{"formula": "orthorhombic LiAlVO4", "sg": "No. 74", "xc": "PBE+U", "highest spin moment of any atom [μ_B]": 0.980}
{"formula": "orthorhombic Sr2SbCoO5", "sg": "No. 46", "xc": "DFT-r2SCAN", "highest spin moment of any atom [μ_B]": 2.540}
{"formula": "beta-H2NiO2", "xc": "DFT-HSE06", "highest spin moment of any atom [μ_B]": 1.732, "experimental value": "ordered moment 2 μB (beta, brucite type, powder, for Ni, neutron diffraction)"}
{"formula": "monoclinic Th2MnN3", "sg": "No. 12", "xc": "DFT-r2SCAN", "remark": "doubtful: differences from other cells or methods may come from unequal k-meshes, smearings or other settings", "highest spin moment of any atom [μ_B]": 2.417}
{"formula": "monoclinic Pb2CdV2O8", "sg": "No. 11", "xc": "DFT-r2SCAN", "highest spin moment of any atom [μ_B]": 0.000}
{"formula": "Mn3S2Se", "sg": "I-4m2", "xc": "DFT (LDA)", "remark": "not the ground state", "highest spin moment of any atom [μ_B]": 4.811}
{"formula": "cubic Ag2CoBi", "sg": "No. 225", "xc": "DFT-r2SCAN", "highest spin moment of any atom [μ_B]": 1.975}
{"formula": "tetragonal Ba3VO5", "sg": "No. 140", "xc": "DFT-r2SCAN", "highest spin moment of any atom [μ_B]": 0.930}
{"formula": "MnTe", "sg": "Fm-3m", "case": "+1.5% biaxial strain in the (111) plane", "xc": "DFT-HSE06", "remark": "not the ground state", "highest spin moment of any atom [μ_B]": 4.552, "experimental value": "unstrained MnTe (NiAs type, P63/mmc): ordered moment 5 μB (for Mn)"}
{"formula": "M'-DyTaO4", "xc": "DFT-r2SCAN", "highest spin moment of any atom [μ_B]": 4.919}
{"formula": "MgZnCo2F10", "sg": "C2", "xc": "DFT-r2SCAN", "highest spin moment of any atom [μ_B]": 3.244}
{"formula": "Pb2SbVO6", "sg": "Amm2", "case": "+2% uniaxial strain along [010]", "xc": "DFT-HSE06", "highest spin moment of any atom [μ_B]": 1.630}
{"formula": "orthorhombic BaRhFeO4", "sg": "No. 59", "xc": "DFT-r2SCAN", "highest spin moment of any atom [μ_B]": 4.090}
{"formula": "monoclinic Sr2CoWO6", "sg": "No. 14", "xc": "PBE+U", "highest spin moment of any atom [μ_B]": 2.740, "experimental value": "ordered moment 2.35 μB (powder, for Co, 4 K, neutron diffraction)"}
{"formula": "MnHgSSe", "sg": "P3m1", "xc": "DFT-PBE", "highest spin moment of any atom [μ_B]": 4.801}
{"formula": "BaLaCrO4", "sg": "Cmcm", "xc": "PBE+U", "highest spin moment of any atom [μ_B]": 2.880}
{"formula": "tetragonal Cr2SO6", "sg": "No. 136", "xc": "DFT-r2SCAN", "highest spin moment of any atom [μ_B]": 2.740}
{"formula": "tetragonal EuGa4", "sg": "No. 139", "case": "(001)-plane biaxial strain: +1.5%", "xc": "LDA (VWN)", "highest spin moment of any atom [μ_B]": 6.742}
{"formula": "tetragonal CrNbO4", "sg": "No. 119", "case": "(001) plane strained biaxially by +3%, remaining dimensions unchanged", "xc": "revTPSS", "highest spin moment of any atom [μ_B]": 2.824}
{"formula": "VOCl", "case": "sheet, +1% biaxial strain in its plane", "xc": "DFT-HSE06", "highest spin moment of any atom [μ_B]": 1.882}
{"formula": "trigonal VSnS4", "sg": "No. 164", "case": "under uniaxial strain of -0.5% in the [1-100] direction", "xc": "optB88-vdW", "highest spin moment of any atom [μ_B]": 1.195}
{"formula": "GdAgZrO4", "sg": "Pbcm", "xc": "PBE+U", "highest spin moment of any atom [μ_B]": 6.840}
{"formula": "orthorhombic AgNiVO4", "sg": "No. 62", "xc": "PBE+U", "highest spin moment of any atom [μ_B]": 1.800}
{"formula": "tetragonal BaMnSb2", "sg": "No. 139", "xc": "DFT-r2SCAN", "highest spin moment of any atom [μ_B]": 4.022, "experimental value": "ordered moment 3.95 μB (for Mn, at 4 K, by neutron diffraction, on a single crystal)"}
{"formula": "orthorhombic Rb4CoVO6", "sg": "No. 38", "xc": "PBE+U", "highest spin moment of any atom [μ_B]": 2.950}
{"formula": "monoclinic CuZn5O6", "sg": "No. 8", "xc": "DFT (LDA)", "highest spin moment of any atom [μ_B]": 0.001}
{"formula": "orthorhombic SrCoSn", "sg": "No. 62", "xc": "DFT-PBE", "highest spin moment of any atom [μ_B]": 0.380}
{"formula": "tetragonal Sr3ZrMoO7", "sg": "No. 107", "xc": "WC", "remark": "doubtful", "highest spin moment of any atom [μ_B]": 0.400}
{"formula": "cubic NbWCo4", "sg": "No. 216", "case": "under uniaxial strain of +1.5% in the [001] direction", "xc": "DFT-PBEsol", "remark": "doubtful", "highest spin moment of any atom [μ_B]": 0.212}
{"formula": "rhombohedral Ba2Ca3Co9", "sg": "No. 160", "xc": "DFT-PBE", "highest spin moment of any atom [μ_B]": 1.570}
{"formula": "trigonal Pr2O3", "sg": "No. 164", "case": "under uniaxial strain of -1% in the [0001] direction", "xc": "DFT-HSE06", "highest spin moment of any atom [μ_B]": 1.892}
{"formula": "cubic MnGa4", "sg": "No. 229", "xc": "MS2", "highest spin moment of any atom [μ_B]": 1.305, "experimental value": "ordered moment 0.8 μB (cubic PtHg4 type, for Mn, 1.5 K, neutron powder diffraction)"}